First-principles data

With r²SCAN, we obtain for the (10-11) surface of NdCu4Be (space group P-6m2) a γ_surf of 1.46 J m⁻².
With r²SCAN, we obtain for Zn2SiO4-II a ΔEf of -2.24 eV atom⁻¹. Experimentally, Zn2SiO4 (willemite, R-3) has a formation enthalpy of -1636.5 kJ/mol (298 K).
With r²SCAN, we obtain for Fe3Ni (space group P6_3/mmc) a V/N of 11.8 Å³ per atom.
With r²SCAN, we obtain for Sc2MgSi2 (space group P4/mbm) a λ⟨ω²⟩ (r2SCAN, with any SOC correction) of 176 meV² and an ω_log of 26.3 meV.
Calculations on Ta2VC3 (space group P-3m1) with r2SCAN, from the optical spectrum yield a plasma frequency ωp of the free electrons of 4.27 eV.
Calculations on ZrS5 (space group Cmcm) with vdW-DF3-opt2 yield a ΔEf of -0.76 eV atom⁻¹.
Calculations on Ba2CaCuV2F14 (space group C2/c) with r2SCAN+U yield a calculated Eg^dir of 1.07 eV.
Calculations on MgSiAsP (space group I2_12_12_1) with r²SCAN yield a calculated density of 2.98 g/cm3, an energy above the convex hull of competing phases of 5 meV per atom and an atomisation energy per atom of 3.63 eV atom⁻¹.
With Eliashberg theory (on r2SCAN's linear response, with PBEsol's spin-orbit correction), we obtain for Y2CuSn6 (space group Cmmm) a r2SCAN electronic specific heat coefficient γ, including any spin-orbit correction of 7.14 mJ/(mol K²), an anisotropic Eliashberg Tc (r2SCAN, with any spin-orbit correction) of 0.0 K, a r2SCAN electron-phonon coupling constant λ including any spin-orbit correction of 0.31, a Tc (iso. Eliashberg, r2SCAN, incl. any SOC correction) of 0.0 K, a product λ⟨ω²⟩ of EPC constant and mean square phonon frequency of 54.6 meV² and a logarithmic average phonon frequency ω_log in r2SCAN, including any spin-orbit correction of 11.6 meV.
Calculations on the (100) surface of SrMgZnSn2 (space group P4/nmm) with r²SCAN yield a γ_surf of 0.71 J m⁻².
Calculations on MoGe2 (space group P6_222) with r²SCAN yield an elastic shear modulus of 117 GPa and an elastic modulus of 288 GPa.
Calculations on Hg2ZnS3 (space group Cmc2_1) with Boltzmann equation in r2SCAN+rVV10 yield an off-diagonal share of the lattice thermal conductivity at 300 K from r2SCAN Boltzmann transport of 17.66 %, a lattice thermal conductivity anisotropy ratio κ_max/κ_min at 300 K (BTE, r2SCAN) of 1.57, a lattice thermal conductivity along the least conductive direction at 300 K (dispersion-corrected r2SCAN) of 0.561 W/m-K, a r2SCAN Boltzmann-equation mean phonon linewidth relative to frequency at 300 K of 5.04 % and a κl,avg (300 K, phonon BTE, r2SCAN) of 0.68 W/m-K.
With Boltzmann equation in r2SCAN, we obtain for La2O2(O2) (space group C2/m) (temperature: 300, grain: 20) a κl,avg (300 K, phonon BTE, r2SCAN) of 8.57 W/m-K, a lattice contribution to the thermal conductivity along the least conducting axis at 300 K, calculated by solving the BTE with the r²SCAN functional of 6.59 W/m-K, a lattice thermal conductivity anisotropy ratio κ_max/κ_min at 300 K (BTE, r2SCAN) of 1.48, a r2SCAN Boltzmann-equation mean phonon linewidth relative to frequency at 300 K of 2.00 %, an off-diagonal share of the lattice thermal conductivity at 300 K from r2SCAN Boltzmann transport of 2.00 % and an isotropically averaged lattice contribution to the thermal conductivity for a crystallite size of 20 nm at 300 K (DFT, r2SCAN) of 3.62 W/m-K.
Calculations on cubic Laves phase HfW2 with r²SCAN yield a V/N of 18.2 Å³ per atom. In the lab, it shows a volume of 18.28 Å³/atom (diffraction).
Calculations on Ag2InGaSe4 (space group I-42m) with r²SCAN yield a calculated density of 5.64 g/cm3, an energy above the convex hull of competing phases of 21 meV per atom and an atomisation energy per atom of 3.15 eV atom⁻¹.
With r²SCAN, we obtain for Y4Ga2O(101) surface (space group I4/mmm) a work function Φ of 2.60 eV.